Computed values

Within GGA-PBEsol, MgAl in Imma is found to have a density of states within about 0.4 eV of the Fermi energy of 0.419 states/eV per atom.

wurtzite GaSb in P63mc was studied in PET-MAD-S 1.6 (machine-learned potential) (remark: without LO-TO splitting), where its ω_max(Γ) equals 222 cm-1. As measured, GaSb (F-43m) has a highest zone-centre phonon of 226 cm⁻¹ (by Raman scattering, on a bulk sample).

corundum-type indium(III) oxide in #167 was studied in GGA-PBE, where its formation energy equals -1.6 eV per atom. In experiments on it, the formation enthalpy is -925.92 kJ/mol, or -1.9193 eV/atom (α, 298 K).

Within GGA-PBEsol, CdCrSe₂ in #160 (under uniaxial strain of +2% in the [112̄0] direction, other dimensions fixed) is found to have a density of states within about 0.2 eV of the Fermi energy of 0.547 states/eV per atom, a ⟨v_F⟩ of 2.871 10⁵ m/s, a spin polarization near E_F of 100 %, a largest on-site spin moment of 3.595 μB, a strain energy of 2.209 meV atom⁻¹ and a tension-positive uniaxial stress of 1.404 GPa.